First-principles data

tetragonal La6AlBi (space group P4/mmm) by HSE06 => density of states within about 0.4 eV of the Fermi level 1.007 states/eV per atom
monoclinic Bi3SbS2Te4 (space group Pm), nanosheet, 1-layer-thick film by LDA (remark: doubtful) => electron affinity 4.8 eV
NiCu5In2 (space group P4/mmm) by r2SCAN+rVV10 => density of states within about 0.4 eV of the Fermi level 0.369 states/eV per atom
orthorhombic VSe2 (space group Cmce), nanosheet, 1-layer-thick film by r2SCAN+D3(BJ) => electron affinity 5.2 eV
tetragonal ZrAuCu(100) slab (space group I4mm), 3.4-Å-thick slab by r2SCAN+SOC => work function 3.7 eV
monoclinic Rb2CdZn2S4(010) slab (space group C2/m), 3.9-Å-thick slab by LDA => ionization potential 4.6 eV
rhombohedral Mn5Te6 (space group R-3) by PET-OMat-S (machine-learned potential) => volume 24 Å³ per atom
tetragonal Co2Pt (space group I4/mmm) by r2SCAN => volume 12 Å³ per atom
tetragonal Hf6TiMnPd4 (space group I4mm) by SevenNet-0 (machine-learned potential) (remark: not the ground state) => volume 19 Å³ per atom
Ni4Zn (space group I4/m), (110) surface, 3.9 Å film by PBEsol => surface energy 2.8 J/m²
monoclinic SrWO4 (space group C2/c), Sc-for-Sr substitution (Sc_Sr), substituted fraction x = 1/4 by MS-B86bl => net spin moment of the cell 0.965 μB, largest spin moment on one atom 0.535 μB
tetragonal NiAu(110) slab (space group P4/nmm), 8.0-Å-thick slab by r2SCAN => mean distance to the nearest neighbour 2.476 Å, distance between the film's outermost nuclei 6.169 Å, shortest distance between two atoms 2.332 Å
rhombohedral Al5P2As2Sb (space group R3m), Si-for-P substitution (Si_P) (site 1 of 2), substituted fraction x = 1/8 by HSE06 (remark: doubtful) => calculated widest gap near the Fermi level 0.928 eV, net spin moment of the cell 0.000 μB, largest spin moment on one atom 0.000 μB
orthorhombic Hg2Zn3Se5(100) slab (space group Imm2), 6.2-Å-thick slab by PBEsol => electron affinity 4.2 eV
TlSe-type InGaTe2, Se-for-Ga substitution (Se_Ga), substituted fraction x = 1/8 by r2SCAN => calculated gap between filled and empty levels 0.000 eV
monoclinic RbCaBrI2 (space group P21/m), Se-for-Br substitution (Se_Br), substituted fraction x = 1/6 by HISS => calculated widest gap near the Fermi level 2.352 eV, calculated gap between filled and empty levels 2.210 eV, net spin moment of the cell 1 μB
tetragonal In4AlP5(100) slab (space group I-4m2), 4.1-Å-thick slab by PBEsol => ionization potential 5.4 eV
triclinic Y6Sb2AsTe3 (space group P-1) by mBEEF => density of states within about 0.4 eV of the Fermi level 0.355 states/eV per atom
hexagonal WSi2 (space group P6222), Al substituting for W, 1 in 9 by r2SCAN => lattice constant a 4.610 Å, lattice constant c 6.561 Å, mean distance from the doped site to its 10 nearest neighbours 2.625 Å, change in volume per atom 0.634 %
monoclinic MgCd2ZnO4(010) slab (space group C2/m), 6.3-Å-thick slab by r2SCAN+rVV10 (remark: doubtful: it includes the strain energy of another functional's geometry) => surface energy 1.8 J/m²
hexagonal Zr5AlC2 (space group P-6m2) by LDA => density of states within about 0.4 eV of the Fermi level 0.616 states/eV per atom
cubic Sr2TiAlO6 (space group Fm-3m), Ba-for-Sr substitution (Ba_Sr), substituted fraction x = 1/8 by r2SCAN => lattice constant a 7.730 Å, mean distance from the doped site to its 12 nearest neighbours 2.773 Å, change in volume per atom 1.072 %
monoclinic K2Li2HfSe4(010) slab (space group C2/m), 8.0-Å-thick slab by HSE06 => calculated band gap 2.5 eV
tetragonal BaIn2Te4(100) slab (space group I422), 12.7-Å-thick slab by PBEsol => calculated band gap 1.2 eV
cubic HfRhNiSn (space group F-43m), neutral antisite Rh on the Hf sublattice (Rh_Hf), supercell of 32 atoms by r2SCAN => density of states within about 0.4 eV of the Fermi level 0.661 states/eV per atom
Ti2AlC MAX phase, Mg-for-Ti substitution (Mg_Ti), substituted fraction x = 1/16 by HISS => density of states within about 0.4 eV of the Fermi level 0.272 states/eV per atom
Zn3SiGe2P6 (space group C2) by GLLB-SC => hole mass (harmonic mean over directions) 0.242 m_e
Ca2Pt7CuP3 (space group I-4m2), neutral Pt vacancy (site 2 of 4), 26-atom cell by r2SCAN => density of states within about 0.4 eV of the Fermi level 0.427 states/eV per atom
B1 SrTe by GW (G0W0 from PBE) => calculated band gap 2.7 eV [experimental value: smallest direct gap 3.6 eV (optical spectroscopy)]
trigonal KNaO (space group P3m1) by HSE06 => volume 19 Å³ per atom
tetragonal Ti2In5 (space group P4/mbm), Cd-for-In substitution (Cd_In) (site 2 of 2), substituted fraction x = 1/20 by r2SCAN => density of states within about 0.4 eV of the Fermi level 0.653 states/eV per atom
orthorhombic FeCo3Pd3(010) slab (space group Imm2), 3.5-Å-thick slab by r2SCAN => net moment 1.5 μB per atom